* Mg3Zn3Se5Te in P3m1: PET-OMAD-S (machine-learned potential) volume 25.2 Å³ per atom
* α-tin(II) sulfide, 1 GPa: PET-OMAD-S (machine-learned potential) (remark: doubtful: it relaxed to a cell whose proportions differ from the given one's by over 8%) mean lattice thermal conductivity at 300 K 2.109 W/(m K), mean lattice thermal conductivity at 300 K with a single isotope of each element 2.133 W/(m K) [measured: SnS (Pnma) at ambient pressure: thermal conductivity 2.42 W/(m K) (single crystal, 300 K, light flash and DSC)]
* Be2CdZnSe2S2 in C2: HSE06 (remark: without LO-TO splitting) highest zone-center phonon frequency 535 cm⁻¹
* Hg2IrCu3 in R-3m: HSE06 volume 15.5 Å³ per atom
* LaNiAl4Ge2 in R-3m, biaxially strained by +2% in the (0001) plane: MACE-MPA-0 (machine-learned potential) lowest optical phonon at the zone centre (negative if imaginary) 60.75 cm⁻¹
* Ca2AuBi in Fm-3m: PET-OMAD-S (machine-learned potential) bulk modulus 46 GPa
* Ag2Cu3Al2 in C2/m: HSE06 density of states within about 0.2 eV of the Fermi level 0.225 states/eV per atom, shear modulus (Hill average) 41.08 GPa, Young's modulus (Hill average) 109.8 GPa, Poisson's ratio (Hill average) 0.337, longitudinal speed of sound in a polycrystal 4.673 km/s, transverse speed of sound in a polycrystal 2.320 km/s
* InGa2B2As5 in R3m, at 1.5 GPa: r²SCAN volume 19.8 Å³ per atom